r²SCAN run on B19 TiAu martensite, biaxially strained by -3% in the (100) plane finished: density of states within about 0.2 eV of the Fermi level = 0.718 states/eV per atom, mean Fermi velocity = 3.728 10⁵ m/s, spin polarisation near the Fermi level = 23.64 %, largest spin moment on one atom = 0.935 μB, energy relative to the unstrained cell = 29.70 meV/atom, mean in-plane stress, positive in tension = -10.14 GPa; vs measured: TiAu (Pmma): ordered moment = 0.15 μB (for Ti, at 2 K, by neutron diffraction, on a polycrystal)